First-principles data

We ran HSE06@PBE on layered hexagonal AlN and found that its computed electronic band gap is 4.71 eV. Experimentally, AlN (wurtzite, P63mc) has a band gap of 6.0 eV (300 K). When PbB2SnO6 (R-3) is calculated with r2SCAN, the computed electronic band gap is 4.03 eV. We ran PBEsol on HfTi2VO8 (P-4m2, #115) ((001)-plane biaxial strain: +3.6%) and found that its computed electronic band gap is 0.00 eV. When fcc Ag is calculated with r2SCAN+rVV10, the computed electronic band gap is 0.00 eV. In experiments on Ag (Fm-3m), the band gap is 0 eV (a metal, no gap). We ran HSE06@PBE on CSi5N8 (I-4, #82) and found that its computed electronic band gap is 3.67 eV. When CoFe (C2/m) (+1.5% uniaxial strain along [010]) is calculated with PBE, the computed electronic band gap is 0.00 eV. In experiments on unstrained CoFe (phase not stated), the band gap is 0 eV (metallic, no gap). When ZnSiSb2 (P3m1, #156) (under uniaxial strain of +3.6% in the [0001] direction) is calculated with PBE, the computed electronic band gap is 0.00 eV. We ran HSE06@PBE on BaSr2Sn3O9 (P4/mmm, #123) (under uniaxial strain of +1.6% in the [110] direction) and found that its computed electronic band gap is 2.75 eV. We ran r2SCAN on CsSnF3 (Pm-3m) and found that its computed electronic band gap is 1.75 eV. When Si3N4 (I-43d, #220) (constrained to the Ge3N4 lattice) is calculated with PBE0@PBE, the computed electronic band gap is 4.61 eV. As measured, unstrained Si3N4 (amorphous) has a band gap of 5.0 eV (approximate value). When HfZrTi2N4 (R3m, #160) is calculated with PBE, the computed electronic band gap is 0.00 eV. We ran PBE on Ta3AlC2 MAX phase ((0001)-plane biaxial strain: +1%) and found that its computed electronic band gap is 0.00 eV. When SiGeO4 (Cmmm, #65) is calculated with r2SCAN+rVV10, the computed electronic band gap is 3.59 eV. When Pb2ZrTiO6 (P4mm, #99) (+1% strain along [110], no Poisson relaxation) is calculated with PBE, the computed electronic band gap is 2.40 eV. We ran HSE06@PBE on calcite-type AlBO3 and found that its computed electronic band gap is 7.98 eV. When SbIn2Bi3 (P-6m2) (+3% biaxial strain in the (10-10) plane) is calculated with r2SCAN, the computed electronic band gap is 0.00 eV. When SnSi3O8 (C2, #5) is calculated with optB88-vdW, the computed electronic band gap is 2.96 eV. When ZrGeSi2O8 (I-4, #82) is calculated with PBEsol, the computed electronic band gap is 2.42 eV. When CaHf2O5 (Cmcm, #63) is calculated with HSE06@PBE, the computed electronic band gap is 6.45 eV. We ran r2SCAN on BiAlO3 (I4/mcm, #140) (constrained to the InAlO3 lattice) and found that its computed electronic band gap is 2.27 eV. We ran PBEsol on Li7VAs4 (C2/c, #15) (+3.6% [100]/[010] shear strain) and found that its computed electronic band gap is 0.89 eV. We ran MS2 on CaWO3 (Pm-3m) and found that its computed electronic band gap is 0.00 eV. When Ga6AlInP8 (Pm, #6) (under uniaxial strain of +0.8% in the [010] direction) is calculated with PBE, the computed electronic band gap is 1.31 eV. We ran PBE on ScTi4TaGa8 (C2/m) (-3% uniaxial strain along [001], other dimensions held) and found that its computed electronic band gap is 0.00 eV.